DFT results

At the PBE+rVV10L level, tetragonal LaOBiS2 ([110] axis strained uniaxially by +1.5%) shows a theoretical minimum direct band gap of 0.881 eV. In experiments on LaOBiS2 (P4/nmm), the optical gap is 1.0 eV (from a Tauc plot that assumes a direct transition, at an unstated temperature, by diffuse reflectance, on a powder). According to LDA, cubic perovskite VCaO3 has an average volume per atom of 10 A^3/atom. According to PBE+D3(BJ), hexagonal GaInSSe [P-6m2] has a lattice parameter a of 3.803 angstrom, a c-axis lattice parameter of 16.16 angstrom, a ρ_calc of 4.849 g cm⁻³, an average nearest-neighbor distance ⟨dNN⟩ of 2.509 angstrom, a minimum first-shell distance around S of 2.407 angstrom and a d_max from S to its first coordination shell of 2.407 angstrom. At the GFN1-xTB (tight binding) level, trigonal Al3GaIn2As6 [P3m1] shows an average volume per atom of 23 A^3/atom. At the PBEsol level, rhombohedral HfFe2SrO6 [R32] (with the lattice vectors of SrAl2HfO6) shows a net spin moment of 0.6 Bohr magnetons per atom. According to r2SCAN, monoclinic Zn2MgTe3 [Cm] ([100] axis strained uniaxially by +3%) has a lattice parameter a of 16.85 angstrom, a length of lattice vector b of 4.369 angstrom, a c-axis lattice parameter of 10.39 angstrom, a ρ_calc of 4.858 g cm⁻³, an average nearest-neighbor distance ⟨dNN⟩ of 2.682 angstrom and a minimum first-shell distance around Mg of 2.752 angstrom. According to LDA, hexagonal Sc3NTe3 [P-62m] (remark: doubtful: it includes the strain energy of another functional's geometry) has an E_form of -1.3 eV per atom. According to SevenNet-0 (machine-learned potential), C15 Al2Ca [Fd-3m] has an average volume per atom of 21 A^3/atom. Experimentally, Al2Ca (Fd-3m) has a volume of 21.49 Å³/atom (diffraction). According to SevenNet-l3i5 (machine-learned potential), tetragonal NbN [I41md] has a G_Hill of 141.5 GPa, a Young's modulus E in the Hill approximation of 360.4 GPa, a C11 of 552.7 GPa, a C12 of 195.7 GPa, a C13 of 134.0 GPa and a C33 of 401.9 GPa. Experimentally, NbN (hexagonal epsilon-NbN, P63/mmc) has a shear modulus of 200.5 GPa (ceramic, 300 K, ultrasonic interferometry). Experimentally, NbN (hexagonal) has a Young's modulus of 480 GPa. According to PBE, orthorhombic Cr2SiO4 [Fddd] has a d_max from Si to its first coordination shell of 1.648 angstrom. At the PBEsol level, monoclinic Ni2PdIrSi4 [Pm] ((010) in-plane biaxial strain of +2%) shows a d_max from Ni to its first coordination shell of 2.836 angstrom and an out-of-plane strain ε⊥ for the (010) orientation of -3.070 %. According to r2SCAN, monoclinic NiHfGe2Si2 [C2] has an electronic DOS in a window of about ±0.2 eV centered on the Fermi energy of 0.464 states/eV per atom.